Computed values

1. ZnGaSnBi3 (Imm2): r2SCAN cell volume per atom 33.9 Å³ per atom
2. LaIn2BiSe4 (P2/m), +2.4% equibiaxial strain in (010): SOGGA (remark: doubtful) index of refraction n for 589 nm light 4.279, 589 nm extinction coefficient 2.310
3. RbAlAsH (P63mc): PBEsol formation energy per atom -0.44 eV/atom
4. dimorphite (As4S3) (Pnma), 1.5 GPa: r2SCAN+D3(BJ) cell volume per atom 23.9 Å³ per atom; vs experiment: As4S3 (Pnma) at ambient pressure: volume 26.28 Å³/atom (diffraction)
5. La4AgS7 (C2/m), +1.2% equibiaxial strain in (010): HSE06 (remark: doubtful: a missing or small moment may come from starting with too little spin, or none) computed energy gap 0.00 eV
6. InGa6N7 (R3m): PET-OMAD-S+D3(BJ) (machine-learned potential) formation energy per atom -0.55 eV/atom
7. Ba2SiO4 (P21/m), -3.6% equibiaxial strain in (100): r2SCAN-L (remark: doubtful) electron effective mass 0.50 m₀
8. CaCo2Ga2 (I4/mmm): PBEsol min. optical phonon freq. at Γ (imag. as negative) 92.65 cm-1